Simulation summary

Formula & Symmetry & System & Functional & Remark & Result & measured \\
\hline
rhombohedral CHfNTi & R3m & - & PBEsol & - & heat of formation -1.48 eV atom⁻¹ & - \\
orthorhombic CrEu2MnSb4 & Imm2 & - & PBEsol & - & max. atomic spin moment ms 6.686 Bohr magnetons & - \\
tetragonal O16Pt3Sr8V & I-4 & - & r2SCAN & - & max. atomic spin moment ms 0.940 Bohr magnetons & - \\
monoclinic Bi2O8SbTa & Cm & +1.5% biaxial strain parallel to (010), zero out-of-plane strain & PBEsol & - & nearest-neighbor distance averaged over all atoms 2.026 angstrom; minimum first-shell coordination distance d_min of O 1.887 angstrom; d_max from O to its first coordination shell 2.380 angstrom & - \\
trigonal As6Ga5In & P3m1 & -3% strain along the [0001] axis, no transverse cell relaxation & GFN1-xTB (tight binding) & without LO-TO splitting & highest Γ-point phonon frequency 277 1/cm & - \\
GaS2Tl & - & 2D slab, isotropic in-plane strain of +2% & r2SCAN & doubtful & CBM depth below vacuum 5.59 eV & - \\
Ge3Si3N8 & C2 & -1.2% uniaxial strain along [001] & LDA & - & conduction-band effective mass 0.45 m_0 & - \\
CsCl-type AlNi & - & at p = 1.5 GPa & MACE-MPA-0 (machine-learned potential) & without LO-TO splitting & highest Γ-point phonon frequency 281 1/cm & - \\
Na2PdC2 & P-3m1 & +2.4% biaxial strain in the (0001) plane, other dimensions held & WC & doubtful & directionally averaged hole effective mass (harmonic mean) 0.748 m_0 & - \\
monoclinic GeNiPt7Si7 & Pm & - & PBE & - & a-axis lattice constant 8.218 angstrom; lattice constant b 3.606 angstrom; c-axis length 8.222 angstrom; density 11.57 g cm⁻³; nearest-neighbor distance averaged over all atoms 2.413 angstrom; conventional-cell β 93.61 deg & - \\
tetragonal InO4V & I4_1/a & uniaxial strain ∥ [110]: +0.75% & PBEsol & - & mean atomic volume 10.9 Å^3/atom & unstrained InO4V (Cmcm): volume 13.53 Å³/atom (diffraction) \\
CoPd & P-6m2 & +1.5% uniaxial strain along [0001] & PBEsol & - & total magnetic moment per atom 1.12 μ_B/atom & unstrained CoPd (Fm-3m): saturation moment per atom 1.16 μB (extrapolated to 0 K and infinite field, magnetic induction) \\